{"compound": "anticotunnite lithia(0 0 1)", "system": "d_slab = 14.6 Å", "method": "DFT (r2SCAN)", "electron affinity (EA) [eV]": 0.9}
{"compound": "Pt₃Ru₄", "space_group": "I4/mmm", "method": "PET-MAD-S 1.6 (machine-learned potential)", "lowest optical phonon frequency at Γ (imaginary shown as negative) [cm⁻¹]": 58.88}
{"compound": "ZnCuS2", "space_group": "P-4m2", "method": "PET-OMAD-S (machine-learned potential)", "B0 [GPa]": 81}
{"compound": "strontium orthostannate", "space_group": "P4₂/ncm", "system": "iridium at the tin position, substituted fraction x = 1/4", "method": "r2SCAN+rVV10", "total spin moment ms of the cell [μB]": 1, "maximum local spin moment [μB]": 0.538}
{"compound": "SnTiS₃Se", "system": "neutral titanium vacancy in a sheet, relative to the pure elements, supercell of 36 atoms", "method": "PET-OMat-S (machine-learned potential)", "formation energy [eV]": 4.3}
{"compound": "Pt4SSe5Te2", "space_group": "P1", "system": "neutral Se interstitial, 24-atom cell", "method": "rVV10", "DOS within ~0.4 eV of EF [states/eV per atom]": 0.335}
{"compound": "CoMn₃V₂Si₂", "space_group": "R3m", "method": "hybrid DFT (HSE06)", "remark": "doubtful", "calculated band gap [eV]": 0.7}
{"compound": "KNa2Pb2Cl8", "space_group": "P-1", "method": "DFT (r2SCAN)", "calculated density [g/cc]": 3.294, "mean distance to the closest neighbouring atom [Å]": 2.782, "length of lattice vector a [Å]": 7.888, "lattice constant b [Å]": 7.927, "lattice parameter c [Å]": 7.991, "mean bond length at the K site for 6-fold coordination [Å]": 3.047}
{"compound": "Ir₅Sc₄Y(1 1 0)", "space_group": "P4/mmm", "system": "d_slab = 9.1 Å", "method": "r2SCAN+rVV10", "work function Φ [eV]": 4.1}
{"compound": "ZnSr₂Te₂F₂", "space_group": "P4̄m2", "system": "bromine at the fluorine position (site 2 of 2), substituted fraction x = 1/8", "method": "SevenNet-l3i5 (machine-learned potential)", "substitution energy [eV]": 3.8}
{"compound": "NaFeGe2O6", "space_group": "C2/c", "system": "(001) surface, 5.3 Å film", "method": "WC", "remark": "not the ground state", "magnetic moment [μ_B/atom]": 0.5}
{"compound": "Ga₇N₃Sb₄", "space_group": "R3", "method": "PET-OMAD-S (machine-learned potential)", "atomic volume [Å^3/atom]": 19}
{"compound": "ZnPtSr(112̄0)", "space_group": "P6₃/mmc", "system": "d_slab = 8.7 Å", "method": "DFT (r2SCAN)", "surface formation energy [J/m^2]": 0.9}
{"compound": "GaCoFeHf", "space_group": "F4̄3m", "system": "tin at the gallium position, substituted fraction x = 1/8", "method": "r2SCAN+rVV10+SOC", "DOS within ~0.4 eV of EF [states/eV per atom]": 0.538}
{"compound": "Cr₄CuZnSe₈", "space_group": "F4̄3m", "method": "DFT (LDA)", "DOS within ~0.4 eV of EF [states/eV per atom]": 0.336, "DOS spin polarization near EF [%]": 58.24, "maximum local spin moment [μB]": 2.747, "ΔH_mix relative to CuCr₂Se₄ (Fd3̄m) and ZnCr₂Se₄ (Fd3̄m) [meV per atom]": 4.231, "expt.": "Cu0.5Zn0.5Cr2Se4 (alloy, Fd-3m): ordered moment 2.49 μB (for Cr, low-temperature neutron diffraction)"}
{"compound": "BaIrNiSi2", "space_group": "I-4m2", "system": "Pt substituting for Ni, 1 in 5", "method": "DFT (LDA)", "DOS within ~0.4 eV of EF [states/eV per atom]": 0.552}
{"compound": "K2H2FeOF5", "space_group": "C2/c", "system": "Cs substituting for K, 1 in 8", "method": "DFT-PBEsol", "total spin moment ms of the cell [μB]": 20, "maximum local spin moment [μB]": 4.013}
{"compound": "L12 FePd3", "space_group": "Pm-3m", "system": "Ca substituting for Pd, 1 in 24", "method": "hybrid DFT (HSE06)", "remark": "doubtful", "total spin moment ms of the cell [μB]": 35.58}
{"compound": "LuAP", "space_group": "Imma", "method": "hybrid DFT (HSE06)", "calculated max. energy gap near EF [eV]": 6.291, "calculated E_gap (HOMO-LUMO) [eV]": 6.291}
{"compound": "Pd6InSb", "space_group": "P4/mmm", "system": "neutral Pd vacancy (site 2 of 2), 32-atom cell", "method": "SCAN+rVV10", "DOS within ~0.4 eV of EF [states/eV per atom]": 0.434}
{"compound": "Zn₂ZrSb(1 0 0)", "space_group": "I4̄m2", "system": "d_slab = 7.9 Å", "method": "DFT-PBEsol", "surface formation energy [J/m^2]": 1.4}
{"compound": "Ta₂Cr₂C₃", "space_group": "P1̄", "system": "neutral chromium self-interstitial, relative to the pure elements, supercell of 35 atoms", "method": "DFT (LDA)", "remark": "doubtful: it includes the strain energy of another functional's geometry", "formation energy [eV]": 3.5}
{"compound": "La5NS4", "space_group": "I4/mmm", "method": "r2SCAN+rVV10", "atomic volume [Å^3/atom]": 24}
{"compound": "PdSn2", "space_group": "Fm-3m", "system": "neutral O interstitial, 24-atom cell", "method": "DFT (r2SCAN)", "DOS within ~0.4 eV of EF [states/eV per atom]": 0.353}
{"compound": "SnAu₂BaS₄(0 1 0)", "space_group": "I222", "system": "d_slab = 11.5 Å", "method": "DFT (r2SCAN)", "electron affinity (EA) [eV]": 4.3}
{"compound": "NiCo₂TiSi₂", "space_group": "P2₁/m", "method": "DFT-PBEsol", "atomic volume [Å^3/atom]": 12}
{"compound": "Ga₂Au₅Ge₂", "space_group": "C2/m", "system": "silicon at the gallium position, substituted fraction x = 1/6", "method": "DFT-PBEsol", "remark": "doubtful: it relaxed to a cell whose proportions differ from the given one's by over 8%", "DOS within ~0.4 eV of EF [states/eV per atom]": 0.360}
{"compound": "AlIn₅As₄Sb₂", "space_group": "P1", "system": "neutral interstitial copper, relative to the pure elements, supercell of 24 atoms", "method": "PBEsol+D3(BJ)", "remark": "doubtful: it includes the strain energy of another functional's geometry", "formation energy [eV]": 1.2}
{"compound": "Mn₂MgF₆(0001)", "space_group": "R3̄", "system": "d_slab = 10.1 Å", "method": "DFT (r2SCAN)", "IP [eV]": 6.4}
{"compound": "CoRhSrSi₂", "space_group": "I4̄m2", "method": "AM05", "DOS within ~0.4 eV of EF [states/eV per atom]": 0.481}
{"compound": "Zr₃C₂O(0 1 0)", "space_group": "C2/m", "system": "d_slab = 9.8 Å", "method": "DFT (r2SCAN)", "work function Φ [eV]": 2.6}
{"compound": "Ag8Cu", "space_group": "P-1", "system": "(001) surface, 18.3 Å film", "method": "r2SCAN+D3(BJ)-ATM", "DOS within ~0.2 eV of EF [states/eV per atom]": 0.269}